Computed values

MgCu6Zn in P4/mmm / GGA-PBEsol / energy of formation -0.05 eV/atom
MgPt in P213 / GGA-PBEsol / energy of formation -0.66 eV/atom; vs lab value: formation enthalpy -157 kJ/mol, or -0.816 eV per atom (give or take 0.022, at 298 K, by solution calorimetry)
Ga3O6Sc in R3 / GGA-PBE (remark: doubtful: it includes the strain energy of another functional's geometry) / energy of formation -2.13 eV/atom
LiNaO6Ta2 in R3 / SevenNet-l3i5 (machine-learned potential) / energy of formation -2.66 eV/atom
ordered Hf0.125Ti0.875Si in Pmmm / LAK (remark: doubtful: it includes the strain energy of another functional's geometry) / energy of formation -0.40 eV/atom
MoN4VZr2 in P4mm / GGA-PBE / energy of formation -1.10 eV/atom
SnHf3Se8 in P-4 / PET-MAD-S 1.6 (machine-learned potential) / energy of formation -0.95 eV/atom
S2Se2SnW in P3m1 / rVV10 / energy of formation -0.31 eV/atom
Hf2KO6Y in Amm2 / revPBE / energy of formation -3.08 eV/atom
Mg3Sb2P4 in P-43m / GGA-PBE (remark: doubtful: it includes the strain energy of another functional's geometry) / energy of formation -0.09 eV/atom
silver antimony disulfide in R3m / GGA-PBEsol / energy of formation -0.09 eV/atom; vs lab value: AgSbS2 (phase not stated): formation enthalpy -103 kJ/mol (298 K, EMF)
Bi2GeSe2Te2 in R3m / DFT-LDA (remark: doubtful: it includes the strain energy of another functional's geometry) / energy of formation -0.19 eV/atom
SbVBi2I2 in P-6m2 / LAK (remark: doubtful: it includes the strain energy of another functional's geometry) / energy of formation 0.30 eV/atom
ordered Hg0.75Zn0.25Te in Cmmm / GGA-PBEsol / energy of formation -0.08 eV/atom
YNi2P2 in I4/mmm / GGA-PBE / energy of formation -1.03 eV/atom
AlB5N6 in R32 / DFT-LDA (remark: doubtful: it includes the strain energy of another functional's geometry) / energy of formation -1.54 eV/atom
BaHf2O6Sn in Pmm2 / SevenNet-0 (machine-learned potential) / energy of formation -2.99 eV/atom
Fe2O3S3Y2 in P-4m2 / GGA-PBEsol / energy of formation -1.59 eV/atom
C3HfTi2 in I4/mmm / MACE-MPA-0 (machine-learned potential) / energy of formation -0.88 eV/atom
CsYZn8 in C2/m / PET-OMat-S (machine-learned potential) / energy of formation -0.06 eV/atom
Co7Ge6Hf4 in Im-3m / GGA-PBE / energy of formation -0.59 eV/atom
CSi3Y5 in P63/mcm / revPBE (remark: doubtful: it includes the strain energy of another functional's geometry) / energy of formation -0.67 eV/atom
ordered ZrI1.5Br1.5 in Pm / r²SCAN (remark: doubtful: it includes the strain energy of another functional's geometry) / energy of formation -1.51 eV/atom
AlMoTi in F-43m / GGA-PBEsol / energy of formation 0.58 eV/atom
Ge3SeSn2Te4 in Cm / MS2 (remark: doubtful: it includes the strain energy of another functional's geometry) / energy of formation -0.16 eV/atom
Fe3Mn4O12Pt in P-1 / PBE+U / energy of formation -1.68 eV/atom
ordered HfS1.75Se0.25 in P3m1 / revPBE (remark: doubtful: it includes the strain energy of another functional's geometry) / energy of formation -1.45 eV/atom
Hf2O8TaW in Cmm2 / RPBE (remark: doubtful: it includes the strain energy of another functional's geometry) / energy of formation -2.67 eV/atom
BiCa2NbO6 in Pmm2 / SevenNet-l3i5 (machine-learned potential) / energy of formation -2.30 eV/atom
CuO2Sn in Pmm2 / DFT-LDA (remark: doubtful: it includes the strain energy of another functional's geometry) / energy of formation -0.91 eV/atom
AgMo in R-3m / GGA-PBE (remark: doubtful: it includes the strain energy of another functional's geometry) / energy of formation 0.53 eV/atom
ordered Ta0.75Nb0.25Co2 in R3m, in the ferromagnetic phase / r²SCAN (remark: doubtful: it includes the strain energy of another functional's geometry) / energy of formation -0.11 eV/atom